[PBE0] tetragonal Pb2Hg2ZnS5 (I-4m2, #119), constrained to the Cd2Hg2ZnS5 lattice: computed bandgap = 1.88 eV
[HISS] hexagonal Ni3In (P6_3/mmc, #194), uniaxial strain ε = -0.8% along [1-100] (remark: doubtful: the cell isn't fully relaxed): computed bandgap = 0.00 eV; vs experimental value: unstrained Ni3In (P63/mmc): band gap 0 eV (a metal, no gap)
[DFT-HSE06] orthorhombic PtSi (Pnma, #62), uniaxial strain ε = -1% along [001]: computed bandgap = 0.00 eV; vs experimental value: unstrained PtSi (B31, Pnma): band gap 0 eV (a metal, no gap)
[DFT (LDA)] MgScCu (Cmcm): computed bandgap = 0.00 eV
[DFT-r2SCAN] MoZn3 (P4/mmm), on the lattice of TaZn3: computed bandgap = 0.00 eV
[HISS] cubic Zn3PtSn8 (Pm-3m, #221): computed bandgap = 0.00 eV
[HISS] Sc4SnO2Se (P-6m2): computed bandgap = 0.00 eV
[GW (G0W0@PBEsol)] CsCl-type PdLi: computed bandgap = 0.00 eV
[DSH] Rb2CaCd2O4 (C2/m): computed bandgap = 3.86 eV
[DFT-PBEsol] tetragonal FrRb2TaO4 (I-42m, #121), -2% equibiaxial strain in (001): computed bandgap = 3.36 eV
[DFT-r2SCAN] LaScS2 (R3m), on the lattice of LaYS2: computed bandgap = 0.00 eV
[DFT-HSE06] triclinic Mg3Hf4Zr2N3 (P-1, #2): computed bandgap = 0.00 eV
[DFT-HSE06] tetragonal KSrHf2O6 (P4/mmm, #123), constrained to the KSrNb2O6 lattice: computed bandgap = 0.00 eV
[DFT-HSE06] Ge5SSe2Te2 (R3m), +2% biaxial strain in the (0001) plane, other dimensions held: computed bandgap = 0.66 eV
[DFT-HSE06] rhombohedral ScIn3AlN5 (R3m, #160), uniaxial strain ε = +3% along [1-100]: computed bandgap = 1.37 eV
[DFT-HSE06] orthorhombic Ga2Al4Sb3As3 (Pmm2, #25): computed bandgap = 1.26 eV
[DFT-r2SCAN] AuAs (Cmcm), on the lattice of AuSb: computed bandgap = 0.00 eV
[DFT (LDA)] tetragonal WAl (P4/mmm, #123): computed bandgap = 0.00 eV
[DFT-HSE06] rhombohedral BiCrO3 (R3c, #161): computed bandgap = 3.46 eV; vs experimental value: BiCrO3 (C2/c): band gap 2.7 eV (approximate value)
[DD-RSH-CAM] orthorhombic Na2HgCl4 (Cmmm, #65): computed bandgap = 5.74 eV
[HISS] rhombohedral Ti3Mo2 (R-3m, #166), +2% (0001) biaxial strain, out-of-plane dimension fixed: computed bandgap = 0.00 eV
[WC] monoclinic Mg2Zn2S3Se (Pm, #6): computed bandgap = 2.10 eV
[DFT-HSE06] TiNi2 (Cmcm): computed bandgap = 0.00 eV
[SOGGA11-X] monoclinic CaSbO2Cl (P2_1/m, #11): computed bandgap = 6.13 eV
[DFT-HSE06] cubic CoIr7 (Fm-3m, #225): computed bandgap = 0.00 eV
[MS-B86bl] zinc-blende SrO: computed bandgap = 2.91 eV; vs experimental value: SrO (Fm-3m): band gap 5.8 eV
[optPBE-vdW] orthorhombic W2Mo4RuCu (Pmmm, #47): computed bandgap = 0.00 eV
[DD-RSH-CAM] tetragonal Be2CdZnTe4 (I-4, #82): computed bandgap = 3.06 eV
[DFT-HSE06] monoclinic YSc2In2N5 (Cm, #8), +1.5% equibiaxial strain in (001): computed bandgap = 2.28 eV
[r2SCAN+SOC] trigonal Mg2Pd3Sn (P-3m1, #164): computed bandgap = 0.00 eV
[evGW0@PBEsol] rhombohedral CdGaAsS (R3m, #160), -1% equibiaxial strain in (0001): computed bandgap = 1.44 eV
[MS2] orthorhombic TaPtAl2 (Cmmm, #65): computed bandgap = 0.00 eV